ordered Ba0.5Sr0.5TeO4 (#164) | r²SCAN | ΔE_f -1.84 eV/atom
N2STi2 (#36), uniaxial strain ∥ [001]: +2% | HISS | theoretical minimum direct band gap 2.597 eV
CrFeIr2 (#47), ε_biax = +3% in the (001) plane, all other strains zero | GGA-PBEsol (remark: doubtful) | μ_orb of the most magnetic element 0.096 μB | elastic strain energy 47.28 meV/atom | half-trace of the in-plane stress tensor (compression negative) 18.45 GPa
Ba2PdSe (#166) | DFT-LDA (remark: without LO-TO splitting) | highest phonon wavenumber at q = 0 (without LO–TO splitting) 127 1/cm
Ta4V6GeSi (P-3m1) | WC | density of electronic states g(E) within roughly 0.4 eV on either side of the Fermi level 1.077 states/eV per atom
C2Nb3 (#127) | OFR2 | ΔE_f -0.32 eV/atom
CaK2Se4Ti (#2), P-1-ordered | GGA-PBEsol | average volume per atom 26.0 Å3/atom
C2N4O4S3 (C2/c), -1% biaxial strain in the (001) plane | r2SCAN+D3(BJ) | hole effective mass (harmonic mean over directions) 3.179 m0 | elastic strain energy 0.246 meV/atom | half-trace of the in-plane stress tensor (compression negative) -0.271 GPa
TaMoWReSe8 (Pmm2) | HSE06+D3(BJ) | density of electronic states g(E) within roughly 0.4 eV on either side of the Fermi level 0.271 states/eV per atom
RuCo2PdNi4 (Pmmm) | r²SCAN | density of electronic states g(E) within roughly 0.2 eV on either side of the Fermi level 0.713 states/eV per atom | spin polarization near the Fermi level -44.78 % | largest on-site spin moment 2.027 μB
ordered GaSe0.75S0.25 (#8) | SCAN | hole effective mass (harmonic mean over directions) 0.348 m0
NiTa5 (#65) | PET-OMat-S (machine-learned potential) | ΔE_f -0.03 eV/atom
Bi2WO6 (bismuth tungsten oxide) (#41), ε_biax = -4.5% in the (001) plane, all other strains zero | GAM (remark: doubtful) | hole effective mass (harmonic mean over directions) 2.910 m0
AlCoCu (#107), pressure: 8 GPa | SevenNet-0 (machine-learned potential) | average volume per atom 11.4 Å3/atom
Ag3HfNaTe4 (#215), uniaxially strained by +2.4% along [001], zero transverse strain | AK13 | theoretical band gap E_g 2.40 eV
C10H8BCl2N2 (#2), pressure: 1 GPa | HSE06+D3 | theoretical minimum direct band gap 0.449 eV
ordered Ag2CdSiSe0.5S0.5Te3 (#1) | r²SCAN | average volume per atom 29.5 Å3/atom
AuCu4NiSn2 (#38) | GGA-PBEsol | average volume per atom 14.5 Å3/atom
S10SnTi4 (#12), (001) in-plane biaxial strain of +2.4% | DFT-LDA (remark: doubtful: the gap is so narrow that the bands may be crossed or inverted) | theoretical band gap E_g 0.12 eV
Ag2AuSb4 (C2/m), on the lattice of Ag2AuIn4 | optB88-vdW | theoretical band gap E_g 0.00 eV
GaPt (#166) | RPA@r2SCAN | ΔE_f -0.53 eV/atom [experimental value: GaPt (P213): formation enthalpy -114.6 kJ/mol, or -0.5939 eV/atom (298 K, direct synthesis calorimetry)]
ordered LaGe0.25Si0.75 (#25), ε_biax = +1.5% in the (001) plane, all other strains zero | PET-MAD-S 1.6 (machine-learned potential) | elastic strain energy 5.156 meV/atom | half-trace of the in-plane stress tensor (compression negative) 2.076 GPa
Al3Ga4P3Sb4 (#160) | MACE-MPA-0 (machine-learned potential) | average volume per atom 25.7 Å3/atom
MgTiF6 (P-31c) | HSE | lattice parameter a 5.028 Å | lattice constant c 9.201 Å | mass per unit volume 3.069 g cm⁻³ | mean NN distance 1.886 Å | smallest first-neighbour distance of magnesium 1.998 Å | longest Mg bond length in the first coordination shell 1.998 Å
B2Ge2H12N2 (#14) | r2SCAN+rVV10 | theoretical band gap E_g 4.31 eV
BaAl2ZrO6 (P21/c), -2.4% biaxial strain in the (001) plane | rigid-ion Morse (force field) | average volume per atom 13.0 Å3/atom
MnNb4Ru (#59) | MACE-MPA-0 (machine-learned potential) | average volume per atom 16.2 Å3/atom
C2N2Ti3W (#166) | GGA-PBEsol | average volume per atom 9.7 Å3/atom
Ta2TiMo9 (Immm) | HSEsol | average volume per atom 15.5 Å3/atom
La2Pt2SiGe3 (Amm2), +1.5% uniaxial strain along [001] | r²SCAN | density of electronic states g(E) within roughly 0.2 eV on either side of the Fermi level 0.337 states/eV per atom | uniaxial tensile stress (negative in compression) 1.667 GPa
HfRhPb (Pnma), -0.75% uniaxial strain along [100] | r²SCAN | lattice parameter a 6.894 Å | lattice constant b 4.276 Å | lattice constant c 8.197 Å | mass per unit volume 13.43 g cm⁻³ | mean NN distance 2.750 Å | smallest first-neighbour distance of hafnium 2.733 Å
Al2La6O (#225) | r²SCAN (remark: without LO-TO splitting) | highest phonon wavenumber at q = 0 (without LO–TO splitting) 272 1/cm